Computed values

- ScAlP2 [P3m1], at 1 GPa: r2SCAN meta-GGA mean atomic volume 23.0 A^3/atom
- In4CoEr [No. 51]: DFT (PBE) mean atomic volume 21.9 A^3/atom
- Hg4Zn4CuCo [No. 35]: DFT (PBE) mean atomic volume 20.7 A^3/atom
- ThB6 [Pm-3m], -0.8% biaxial strain in the (001) plane: r2SCAN+SOC mean atomic volume 9.8 A^3/atom; vs experiment: unstrained ThB6 (Pm-3m): volume = 9.80 Å³/atom (diffraction)
- Ni3Co2Fe5 [No. 123]: MACE-MPA-0 (machine-learned potential) mean atomic volume 11.5 A^3/atom
- TaP [No. 187]: SCAN mean atomic volume 15.6 A^3/atom
- B27 TiSi, +1.5% isotropic strain within the (010) plane: MACE-MPA-0 (machine-learned potential) mean atomic volume 15.0 A^3/atom
- Nb2CSi [Pmmn], at 8 GPa: r2SCAN meta-GGA mean atomic volume 13.7 A^3/atom